LiZnP (space group F-43m); DFT (LDA); volume: 14.7 Å³ per atom; vs lab value: volume 16.08 Å³/atom (diffraction)
lime (CaO), under uniaxial strain of +1.6% in the [111] direction; DFT-PBEsol; volume: 13.7 Å³ per atom; vs lab value: unstrained CaO (Fm-3m): volume 13.92 Å³/atom (300 K, diffraction)
MoN₂Ti (space group P6̄m2, #187); DFT-r2SCAN; volume: 9.7 Å³ per atom
2H-silicon carbide (space group P6₃mc, #186); DFT-PBE; volume: 10.6 Å³ per atom; vs lab value: volume 10.34 Å³/atom (diffraction)